Mg2N2O7 (C2/m) | PBEsol (remark: without LO-TO splitting) | highest zone-center phonon: 1207 cm-1
TiTaCo6 (P4/mmm), uniaxial ε_[100] = +3%, ε⊥ = 0 | EAM (force field) | energy relative to the unstrained cell: 7.826 meV/atom | uniaxial stress, positive in tension: 6.471 GPa
Na6CdBr8 (Fm-3m) | PET-OMAD-S (machine-learned potential) | shear modulus (Hill average): 10.21 GPa | Young's modulus (Hill average): 25.51 GPa | elastic constant C11: 35.14 GPa | elastic constant C12: 7.87 GPa | elastic constant C44: 8.40 GPa | Poisson's ratio (Hill average): 0.249
Al3B5N8 (Amm2), at 6 GPa | r2SCAN+rVV10 (remark: doubtful) | electron effective mass: 0.60 m_e
Sr2SnRuO6 (I4/m) | WC | density of states within about 0.2 eV of the Fermi level: 0.494 states/eV per atom | spin polarisation near the Fermi level: -99.73 % | largest spin moment on one atom: 1.223 μB
BaTiO3 (barium titanate) (Amm2), (001)-plane biaxial strain: +2.4% | PET-MAD-S 1.6 (machine-learned potential) | volume: 13.5 Å³/atom [experiment: unstrained BaTiO3 (Amm2): volume = 12.87 Å³/atom (diffraction)]
Ge3Si3N8 (P-6), -2% uniaxial strain along [11-20] | PBEsol | energy relative to the unstrained cell: 3.588 meV/atom | uniaxial stress, positive in tension: -4.922 GPa
ordered In0.75Ga0.25Sb0.25As0.75 (Pmm2), (001)-plane biaxial strain: -1% | r2SCAN | theoretical band gap: 0.00 eV
SrMgH4 (Cmc21) | PBE | longest distance from Sr to its first shell of neighbours: 2.794 Å
Mg4ZnO5 (C2/m) | MACE-MPA-0 (machine-learned potential) (remark: without LO-TO splitting) | highest zone-center phonon: 546 cm-1
TaWSe4 (P-6m2), under uniaxial strain of +1.5% in the [11-20] direction | rev-vdW-DF2 | theoretical band gap: 0.00 eV
ordered GaSe0.5S0.5, free-standing 2D crystal | PBEsol | formation energy: -0.53 eV/atom
In2Ga3AlP6 (P3m1) | SevenNet-0 (machine-learned potential) | shear modulus (Hill average): 28.68 GPa | Young's modulus (Hill average): 75.46 GPa | elastic constant C11: 108.4 GPa | elastic constant C12: 50.08 GPa | elastic constant C13: 43.88 GPa | elastic constant C33: 122.0 GPa
EuTe (europium telluride) (Fm-3m) | r2SCAN (remark: doubtful: it includes the strain energy of another functional's geometry) | formation energy: -1.96 eV/atom [experiment: formation enthalpy = -389.9 kJ/mol]
ZnGePAs (R3m) | PBE | density: 4.546 g/cm³ | mean distance to the nearest neighbour: 2.410 Å | lattice constant a: 3.992 Å | lattice constant c: 19.37 Å | mean distance from the Ge site to its 4 nearest neighbours: 2.472 Å
ordered Mg0.5Cd0.5S0.5Se0.5 (R3m) | PBEsol | volume: 19.9 Å³/atom
CoPtNi2Si4 (Pm), under uniaxial strain of -1% in the [001] direction | GFN1-xTB (tight binding) (remark: doubtful: it relaxed to a cell whose proportions differ from the given one's by over 8%) | energy relative to the unstrained cell: 0.416 meV/atom | uniaxial stress, positive in tension: -1.021 GPa
Ga2CS (P3m1), (0001)-plane biaxial strain: +1% | PET-OMAD-S (machine-learned potential) | energy relative to the unstrained cell: 2.493 meV/atom | mean in-plane stress, positive in tension: 2.478 GPa
fluorite titanium dioxide (Fm-3m) | PBE (remark: without LO-TO splitting) | highest zone-center phonon: 565 cm-1 [experiment: TiO2 (rutile, P42/mnm): highest zone-centre phonon = 826 cm⁻¹ (Raman-active B2g mode)]
YNbO4 (yttrium niobate) (Cmmm), 4.5 GPa | PBEsol | volume: 12.8 Å³/atom [experiment: YNbO4 (C2/c) at ambient pressure: volume = 12.36 Å³/atom (diffraction)]
Co2Pd (I4/mmm) | r2SCAN+rVV10 | magnetic moment: 1.38 μB/atom
delta-titanium nitride | PBEsol | volume: 9.3 Å³/atom [experiment: volume = 9.49 Å³/atom (diffraction)]
In8NAs4Sb3 (P3m1) | PET-OMat-S (machine-learned potential) | elastic constant C44: 17.41 GPa | Poisson's ratio (Hill average): 0.363 | longitudinal speed of sound in a polycrystal: 3.341 km/s | transverse speed of sound in a polycrystal: 1.549 km/s | elastic Debye temperature: 166.4 K
Sc2AlN3 (P-3m1), +1.6% uniaxial strain along [0001] | PBE | volume: 10.6 Å³/atom